When Rh [P63/mmc] (under biaxial strain of -1% in the (0001) plane) is calculated with GFN1-xTB (tight binding), the atomic volume is 14.2 Å^3/atom. In the lab, unstrained Rh (Fm-3m) shows a volume of 13.75 Å³/atom (diffraction).
We ran r2SCAN meta-GGA on Ba4SnSiO8 [Pm] and found that its atomic volume is 18.6 Å^3/atom.
We ran DFT (PBEsol) on Be4HgS5 [R3m] and found that its atomic volume is 16.0 Å^3/atom.
We ran HSE06 hybrid DFT on Ti2MoPt [Fm-3m] (same cell size and shape as Hf2MoPt) and found that its theoretical bandgap energy is 0.00 eV.
When ZrTiNbAu [Cmm2] is calculated with DFT (PBEsol), the theoretical bandgap energy is 0.00 eV.
We ran WC on MgZnO2 [I41/amd] and found that its theoretical direct band gap is 3.109 eV. In the lab, MgZnO2 (alloy, P63mc) shows a band gap of 4.5 eV (film).
We ran HSE06 hybrid DFT on Sn2Ge2Se3Te [Pm] (uniaxial [010] strain of +4.5%) and found that its theoretical bandgap energy is 1.00 eV.
We ran HSE06 hybrid DFT on AlB2-type HfB2 (under biaxial strain of +2.25% in the (10-10) plane) and found that its lowest zone-center optical phonon frequency (negative if imaginary) is 417.1 cm⁻¹.